Calculated properties

Ni₆AgS₈ [No. 148], Br(S) (next to 1 Ag and 3 Ni), 1 in 16
functional: r2SCAN+SOC
remark: doubtful: it includes the strain energy of another functional's geometry
ΔE_sub: 0.2 eV

ordered GaAs₀.₈₇₅Sb₀.₁₂₅ [No. 6], Zn(Ga) (site 3 of 8), 1 in 16
functional: r2SCAN meta-GGA
computed largest eigenvalue gap in the neighborhood of the Fermi level: 0.454 eV
computed highest occupied to lowest unoccupied eigenvalue gap: 0.000 eV

MgPtSn [F-43m], neutral Sn vacancy, 24-atom cell
functional: rMS-RPBEl
remark: doubtful
electronic density of states near the Fermi level (within about 0.4 eV): 0.467 states/eV per atom

NdRu2CP [Cmcm]
functional: r2SCAN meta-GGA
remark: doubtful: it includes the strain energy of another functional's geometry
ΔE_f: -0.8 eV atom⁻¹

Ag₂CuInS₄ [No. 82], Liᵢ×, 32-atom cell
functional: r2SCAN-L
electronic density of states near the Fermi level (within about 0.4 eV): 0.617 states/eV per atom

LaPd₄In₂ [No. 139]
functional: PET-OMat-S (machine-learned potential)
bulk modulus: 101 GPa

Ru2GeSi [Fm-3m], (110) surface, 4.2 Å film
functional: r2SCAN meta-GGA
E_surf: 1.6 J m⁻²

Hf2V3Fe [P63/mmc], (10-10) surface, 8.9 Å film
functional: r2SCAN meta-GGA
E_surf: 2.6 J m⁻²

CuAu-type NbIr, Bi(Nb), 1 in 16
functional: HSE06 hybrid DFT
electronic density of states near the Fermi level (within about 0.4 eV): 0.586 states/eV per atom

beta-magnesium molybdate, Ru(Mg) (site 1 of 2), 1 in 4
functional: HSE06 hybrid DFT
remark: doubtful
computed largest eigenvalue gap in the neighborhood of the Fermi level: 2.492 eV
experiment: undoped MgMoO4 (C2/m): band gap 4.97 eV (single crystal, optical absorption edge)

tungstia [No. 9]
functional: DFT (PBEsol)
bulk modulus: 63 GPa
experiment: WO3 (P21/c): bulk modulus 27 GPa

Cd₂MnHgTe₄ [No. 25], Bi(Mn), 1 in 4
functional: r2SCAN meta-GGA
ΔE_sub: 2.3 eV

α-Sn [Fd-3m], Rh substituting for Sn, 1 in 32
functional: SOGGA
ΔE_sub: 1.1 eV

(112̄0) CoNi₅ surface [No. 187], 3.7 Å film
functional: HSE06 hybrid DFT
remark: doubtful: the run may have ended in a false, metastable or unconverged electronic or spin state
net spin moment: 1.1 μ_B/atom

TiHg₂Cd [No. 123], Ti(Hg)×, 32-atom cell
functional: SOGGA
electronic density of states near the Fermi level (within about 0.4 eV): 0.860 states/eV per atom
spin polarization near the Fermi level: -1.28 %
net spin magnetisation per cell: 6.277 μ_B
maximum spin magnetic moment on a single atom: 0.826 μ_B

Tl₃SCl [No. 12], V(Cl)×, 30-atom cell, from the pure elements
functional: rVV10
E_f: 2.9 eV

Nb₂Cr₃Si [No. 194], Al(Si), 1 in 6
functional: DFT (PBEsol)
electronic density of states near the Fermi level (within about 0.4 eV): 0.615 states/eV per atom

ZrNiCuSi₂ [No. 119]
functional: SevenNet-l3i5 (machine-learned potential)
G_VRH: 53.80 GPa
VRH Young's modulus: 145.2 GPa
elastic constant C11: 207.6 GPa
elastic constant C12: 124.4 GPa
elastic constant C13: 135.3 GPa
elastic constant C33: 253.8 GPa

YPd3Au4 [Immm], (100) surface, 5.9 Å film
functional: DFT (PBEsol)
E_surf: 1.5 J m⁻²

MgVPd14 [P4/mmm], Cu substituting for Pd (site 1 of 5), 1 in 28
functional: DFT (PBEsol)
ΔE_sub: 0.1 eV

HfZr3Sb2P2 [P3m1]
functional: DFT (PBEsol)
volume: 20 Å³/atom

gadolinium tritelluride, 2D form
functional: HSE06 hybrid DFT
WF: 5.0 eV

LiC12 [P6/mmm], sheet, 1 layer
functional: DFT-LDA
electronic density of states near the Fermi level (within about 0.2 eV): 0.169 states/eV per atom

Cs2ReFBr5 [I4mm], (100) surface, 14.9 Å film
functional: r2SCAN meta-GGA
remark: not the ground state
ionization potential (IP): 5.9 eV

AgFeZr₂F₁₁ [No. 12], Hf(Zr), 1 in 4
functional: WC
net spin magnetisation per cell: 8 μ_B
maximum spin magnetic moment on a single atom: 3.668 μ_B

Nb2RuPd5 [Pbam], neutral N interstitial, 32-atom cell, from the pure elements
functional: HSE06 hybrid DFT
remark: doubtful: it includes the strain energy of another functional's geometry
E_f: 0.8 eV

InBi₄Se₇ [No. 164], Inᵢ×, 36-atom cell
functional: rVV10
electronic density of states near the Fermi level (within about 0.4 eV): 0.276 states/eV per atom

Li₄NbFe₃O₁₂ [No. 3]
functional: HSE06 hybrid DFT
remark: not the ground state
computed largest eigenvalue gap in the neighborhood of the Fermi level: 1.119 eV
computed highest occupied to lowest unoccupied eigenvalue gap: 1.119 eV
maximum spin magnetic moment on a single atom: 2.713 μ_B

GaP [R-3m], neutral P vacancy, 28-atom cell
functional: r2SCAN meta-GGA
average outward displacement of the defect's nearest neighbors: -0.158 Å
max. displacement of host atoms: 0.334 Å

ordered In₀.₄Ga₀.₆As₀.₂Sb₀.₈ [No. 44], In(Sb)× (site 3 of 4), 30-atom cell
functional: HSE06 hybrid DFT
computed highest occupied to lowest unoccupied eigenvalue gap: 0.000 eV

Ge₅Si₂ [No. 74], V(Si)×, 28-atom cell
functional: DFT (PBEsol)
computed highest occupied to lowest unoccupied eigenvalue gap: 0.000 eV

BaPd2Ga [R-3m], (11-20) surface, 8.8 Å film
functional: r2SCAN+SOC
remark: doubtful
electronic density of states near the Fermi level (within about 0.2 eV): 0.511 states/eV per atom